{"formula": "VMo3Cu4Al4", "sg": "I4mm", "case": "at 16 GPa", "xc": "HSE06 hybrid DFT", "DOS near E_F (about ±0.4 eV) [states/eV per atom]": 0.319}
{"formula": "InGa4P3As2", "sg": "R3m", "xc": "HSE06 hybrid DFT", "calculated minimum direct band gap [eV]": 1.568}
{"formula": "tetragonal AgCu2SbTe4", "sg": "I-42m", "case": "+1.5% biaxial strain in the (110) plane, other dimensions held", "xc": "MACE-MPA-0 (machine-learned potential)", "lowest zone-centre optic mode frequency (negative when imaginary) [cm^-1]": 41.45}
{"formula": "trigonal LaAgCdAs2", "sg": "P3m1", "xc": "PET-OMAD-S (machine-learned potential)", "mean atomic volume [Å^3/atom]": 23.4}
{"formula": "Ta2AlCo5", "sg": "C222", "xc": "EAM (force field)", "compression modulus [GPa]": 189}
{"formula": "Ca4N2ClI", "sg": "R-3m", "case": "+1.2% biaxial strain in the (11-20) plane", "xc": "HSE06 hybrid DFT", "perpendicular strain ε_⊥ along the (11-20) normal [%]": -0.551}
{"formula": "Fe2AlB2 MAB phase", "xc": "r2SCAN meta-GGA", "unit-cell parameter a [Å]": 2.891, "length of lattice vector b [Å]": 10.94, "lattice parameter c [Å]": 2.863, "mass per unit volume [g/cm^3]": 5.878, "mean NN distance [Å]": 1.999, "measured": "a = 2.923, b = 11.027, c = 2.865 Å (powder XRD, on the paper's own axes)"}
{"formula": "monoclinic MgBe2ZnSeS3", "sg": "Cm", "xc": "DFT (PBEsol)", "static dielectric constant ε_0": 8.3}
{"formula": "cubic TiTaMnNi", "sg": "F-43m", "case": "+1% biaxial strain in the (001) plane", "xc": "PET-MAD-S 1.6 (machine-learned potential)", "remark": "without LO-TO splitting", "ω_max(Γ) [cm^-1]": 260}
{"formula": "tetragonal Ag2CuAuSb2", "sg": "P-4m2", "xc": "HSE06 hybrid DFT", "calculated VBM–CBM gap [eV]": 0.00}
{"formula": "tetragonal ScZr2MgN", "sg": "P4/mmm", "case": "+0.8% biaxial strain in the (001) plane", "xc": "DFT (PBEsol)", "remark": "without LO-TO splitting", "ω_max(Γ) [cm^-1]": 537}
{"formula": "rhombohedral MgRh5", "sg": "R32", "case": "+2.4% biaxial strain in the (0001) plane, other dimensions held", "xc": "WC", "DOS near E_F (about ±0.2 eV) [states/eV per atom]": 1.532}
{"formula": "4H-ZnS", "sg": "P63mc", "case": "+1% uniaxial strain along [0001]", "xc": "BEEF-vdW", "energy difference ΔE with respect to the unstrained lattice [meV/atom]": 0.623, "σ_uniaxial (tensile > 0) [GPa]": 1.127}
{"formula": "orthorhombic Ge2N2O", "sg": "Cmc21", "xc": "DD-r2SCANH", "calculated VBM–CBM gap [eV]": 5.40}
{"formula": "tetragonal Sn3GeO8", "sg": "P-4m2", "case": "-1% biaxial strain in the (110) plane", "xc": "r2SCAN meta-GGA", "energy difference ΔE with respect to the unstrained lattice [meV/atom]": 1.697, "mean in-plane stress σ_∥ (positive = tensile) [GPa]": -2.127}
{"formula": "tetragonal LiHf2Ti", "sg": "P4/mmm", "xc": "DFT (PBEsol)", "DOS near E_F (about ±0.2 eV) [states/eV per atom]": 0.970, "average electron speed at the Fermi level [10⁵ m/s]": 2.631, "shear modulus (VRH average) [GPa]": 36.61, "polycrystalline Young's modulus (Hill) [GPa]": 90.63, "elastic tensor component C11 [GPa]": 147.9, "elastic tensor component C12 [GPa]": 16.32}
{"formula": "orthorhombic KAlSeTe", "sg": "I212121", "case": "+1.2% uniaxial strain along [010]", "xc": "DD-r2SCANH", "calculated minimum direct band gap [eV]": 4.106}
{"formula": "monoclinic CdMg2Zn2S2Te3", "sg": "Cm", "xc": "DFT (PBEsol)", "mean atomic volume [Å^3/atom]": 26.9}
{"formula": "As2Se3", "sg": "P-3m1", "case": "+2.4% biaxial strain in the (0001) plane, other dimensions held", "xc": "r2SCAN+D3(BJ)", "lowest zone-centre optic mode frequency (negative when imaginary) [cm^-1]": -51.43}
{"formula": "tetragonal Ca2InGaN2", "sg": "P4mm", "xc": "DFT (PBEsol)", "lowest zone-centre optic mode frequency (negative when imaginary) [cm^-1]": 105.2}
{"formula": "hexagonal Na2Be2PAs", "sg": "P-6m2", "xc": "HSE06 hybrid DFT", "calculated VBM–CBM gap [eV]": 1.93}
{"formula": "Ga7NP3Bi3", "sg": "R3m", "xc": "r2SCAN meta-GGA", "DOS near E_F (about ±0.4 eV) [states/eV per atom]": 0.176}
{"formula": "cubic Cd3ZnS4", "sg": "P-43m", "case": "at 1.5 GPa", "xc": "AM05", "mean atomic volume [Å^3/atom]": 22.8}
{"formula": "tetragonal HfVTi2N4", "sg": "I4/mmm", "xc": "DFT (PBEsol)", "remark": "not the ground state; doubtful", "mass per unit volume [g/cm^3]": 8.154, "mean NN distance [Å]": 2.109, "unit-cell parameter a [Å]": 4.277, "lattice parameter c [Å]": 8.489, "mean distance between the vanadium site and the 6 closest atoms [Å]": 2.119}